When AlB2N2As [P3m1] is calculated with OFR2, the D(E) averaged from about 0.2 eV below to about 0.2 eV above EF is 0.023 states/eV per atom.
We ran HSE06+BSE on rhombohedral Ba2BiTaO6 and found that its refractive index at 589 nm including excitonic effects is 2.453.
In experiments on unstrained ScTe (P63/mmc), the volume is 24.71 Å³/atom (293 K, diffraction). We ran HISS on ScTe [P63/mmc] (-0.75% biaxial strain in the (10-10) plane) and found that its cell volume per atom is 24.8 Å³/atom.
We ran PET-MAD-S 1.6 (machine-learned potential) on Sc3IrRhGe [I4/mmm] (remark: doubtful: it relaxed to a cell whose proportions differ from the given one's by over 8%) and found that its bulk elastic modulus is 123 GPa.